Calculated properties

[BEEF-vdW] C1 Si2 Sn1 (Fmm2, orthorhombic), -1.5% biaxial strain in the (010) plane: mean atomic volume = 19 Å³ per atom
[HSE06] Al1 Cl6 Cs2 Li1 (P3̄m1, trigonal): computed E_g = 6.2 eV
[PET-OMAD-S (machine-learned potential)] antiperovskite Ti₃InC (Pm3̄m, cubic): mean atomic volume = 15 Å³ per atom
[PBEsol] matlockite-type GdOCl: magnetic moment = 2.3 μ_B/atom
[LDA] hexagonal InN, +4.5% shear strain between [1-100] and [0001]: elastic strain energy = 4.684 meV/atom, τ = 2.233 GPa
[vdW-DF-cx] Ba1 In2 Sc1 (P4/mmm, tetragonal): density of states within about 0.2 eV of the Fermi energy = 0.755 states/eV per atom, average v_F = 3.907 10⁵ m/s
[PET-OMat-S (machine-learned potential)] sphalerite (ZnS): mean atomic volume = 20 Å³ per atom; vs lab value: volume = 19.09 Å³/atom (diffraction)
[r2SCAN] Ca1 Cu2 Se2 Si1 Te2 (C2, monoclinic): mean atomic volume = 25 Å³ per atom